Simulation summary

Ir7Cr (Fm-3m) (biaxial ε∥ = +1.5%, (111) plane) was studied in r²SCAN, where its net moment equals 0.3 μB/atom.
Within r²SCAN, CeSeF (P63/mmc) (on the lattice of CeSF) is found to have a net moment of 0.3 μB/atom.
vanadium(IV) sulfide (VS2) (P6_3/mmc) (fixed NbS2 cell) was studied in HSE06+D3(BJ), where its net moment equals 0.3 μB/atom.
CoFe6Si7 (P4/mmm) was studied in PBEsol, where its net moment equals 0.1 μB/atom.
TlMnBr3 (Pm-3m) (on the lattice of TlMnCl3) was studied in HSE06, where its net moment equals 0.0 μB/atom.
Pd2GdSi2 (I4/mmm) (ε = -4.5% along [001], all other strain components zero) was studied in r²SCAN, where its net moment equals 1.4 μB/atom.
Within PBEsol+SOC, CoRhAu (P4/nmm) is found to have a net moment of 0.7 μB/atom.
Experimentally, FePt (P4/mmm) at ambient pressure has a net moment of 1.7 μB/atom. Within PBEsol+SOC, L10 iron platinum (P4/mmm) (at p = 8 GPa) is found to have a net moment of 1.6 μB/atom.
NiPdFe3Mn3 (C2/m) was studied in PBEsol, where its net moment equals 2.0 μB/atom.
Within HSE03, HoPo (I4/mmm) (+3% biaxial strain in the (001) plane) (remark: doubtful: the cells may be in different spin or electronic states, so their differences needn't come from the stated change) is found to have a net moment of 0.0 μB/atom.
Within MS-B86bl, ordered Cr4In0.5Ga0.5 (P4/m) ([110], [001] shear strain component = +3%) is found to have a net moment of 0.0 μB/atom.
Within r²SCAN+rVV10, Co6PdPtSi4 (Pm) is found to have a net moment of 0.4 μB/atom.
Within HISS, ordered MnAl1.5Ga1.5 (Cmm2) is found to have a net moment of 0.8 μB/atom.
Within OFR2, Ga4Cu8Mn2TiHf (I4/mmm) is found to have a net moment of 0.5 μB/atom.
GdCoGe3 (I4mm) was studied in PBEsol+SOC, where its net moment equals 1.4 μB/atom.
PdCo5Fe (R3m) (uniaxially strained by -0.8% along [11-20]) was studied in PBEsol, where its net moment equals 1.6 μB/atom.
Within r²SCAN, Co8Sn (I4/mmm) (spins ferromagnetic) is found to have a net moment of 1.6 μB/atom.
Al5Mn2Sc (I4/mmm) ((001) biaxial strain, ε∥ = +1.6%, ε⊥ = 0) was studied in PBEsol, where its net moment equals 0.0 μB/atom.
Within r²SCAN, CoGa2SSe3 (P1) (remark: not the ground state) is found to have a net moment of 0.4 μB/atom.
Within LDA, YMn2B2 (I4/mmm) is found to have a net moment of 0.3 μB/atom.
FeCo4Cu3 (Pmmm) was studied in r²SCAN-L, where its net moment equals 1.2 μB/atom.
Within DD-r²SCANH, MnMgTeO6 (P312) (at p = 2 GPa) (remark: not the ground state) is found to have a net moment of 0.3 μB/atom.
Within r²SCAN, CrFeIr2 (Pmmm) (remark: doubtful: it relaxed to a cell whose proportions differ from the given one's by over 8%) is found to have a net moment of 1.5 μB/atom.
CuUSb2 (P4/nmm) was studied in HSE06, where its net moment equals 0.6 μB/atom.
Within HSE06, PbRuSr2O6 (P4/mmm) is found to have a net moment of 0.2 μB/atom.
MnMgO2 (P2_1/m) ([100], [010] shear strain component = +2.25%) was studied in HSEsol, where its net moment equals 0.0 μB/atom.
As measured, FeCo (CsCl type (B2), Pm-3m) has a saturation moment per atom of 2.35 μB (atomically ordered). FeCo (C2/m) was studied in PBEsol, where its net moment equals 0.3 μB/atom.
MnNiGe4 (P4/mmm) was studied in SCAN, where its net moment equals 0.6 μB/atom.
Within LDA, HCoOCl (P63mc) (spins up-down-up-down) is found to have a net moment of 0.0 μB/atom.
Within HSE06, SmKO2 (R-3m) (uniaxially strained by +2.25% along [11-20]) is found to have a net moment of 1.2 μB/atom.
Al3NiOs2U3 (P-62m) was studied in PBEsol, where its net moment equals 0.5 μB/atom.
Within rSCAN, cubic double perovskite NbCrSr2O6 (ferromagnetically ordered) is found to have a net moment of 0.3 μB/atom.